Computed values

With DFT (LDA), we obtain for Al2Ca2S2Se3 (P-3m1) an isotropic shear modulus μ (Hill approximation) of 20.34 GPa, a polycrystalline Young's modulus (Hill) of 52.07 GPa, an elastic constant C11 of 87.49 GPa, an elastic constant C12 of 32.35 GPa and an elastic constant C13 of 19.60 GPa.
With WC, we obtain for Ag4PdPt (Pmmm) a DOS within ~0.2 eV of E_F of 0.315 states/eV per atom.
Calculations on PdTiGeSi (Pmn21) with vdW-DF-C09 yield a DOS within ~0.2 eV of E_F of 0.472 states/eV per atom.
With PET-OMAD-S (machine-learned potential), we obtain for L12 AlCu3 a formation energy per atom of -0.2 eV/atom. When AlCu3 (phase not stated) is measured, the formation enthalpy is -16.8 kcal/mol (298 K).
Calculations on wurtzite AlN (+3.38% shear strain between [0001] and [11-20]) with BEEF-vdW yield a calculated direct band gap of 4.179 eV. Experimentally, unstrained AlN (wurtzite, P63mc) has a band gap of 6.02 eV (298 K).
With MACE-MPA-0+D3(BJ) (machine-learned potential), we obtain for CuAlS2 (Pm) (at 0.5 GPa) (remark: without LO-TO splitting) a highest-frequency Γ mode without LO–TO splitting of 420 cm⁻¹. As measured, CuAlS2 (I-42d) at ambient pressure has a highest zone-centre phonon of 446 cm⁻¹ (single crystal, 300 K, Raman scattering).
Calculations on SrP3 (C2/m) with r2SCAN+SOC (remark: doubtful: it includes the strain energy of another functional's geometry) yield a formation energy per atom of -0.8 eV/atom.
Calculations on 1T-SiTe2 (P-3m1) with OFR2 (remark: doubtful) yield a DOS within ~0.4 eV of E_F of 0.421 states/eV per atom.
Calculations on In2Ni4Ti4SbAs (I-4) with r2SCAN+rVV10 yield a formation energy per atom of -0.6 eV/atom.
Calculations on V3Mg2O8 (P63mc) with HISS (remark: doubtful: the cells may differ in a second way, such as a distortion that only some of them made, so their differences needn't come from the stated change) yield an atomic volume of 10 A^3/atom.
Calculations on zinc-blende CdS (F-43m) (+2.4% uniaxial strain along [111], other dimensions held) with Stillinger-Weber (force field) yield a strain-induced change in total energy of 5.356 meV/atom and a uniaxial stress (tension positive) of 2.845 GPa.
With DFT-PBEsol, we obtain for Pd10MgZn (C2/m) a bulk elastic modulus of 180 GPa.
With HSE03, we obtain for SnGe5Si2 (Cmm2) a calculated band gap E_g of 0.3 eV.
With SCAN+rVV10, we obtain for Ga3AlN3As (P3m1) an atomic volume of 14 A^3/atom.
Calculations on CsNa2InCl6 (R3) with PET-OMAD-S (machine-learned potential) yield a bulk elastic modulus of 16 GPa.
Calculations on CaGeO3 (R-3) with DFT-PBEsol yield a formation energy per atom of -2.3 eV/atom. In experiments on CaGeO3 (P-1), the formation enthalpy is -1280 kJ/mol (298 K, thermochemical tables).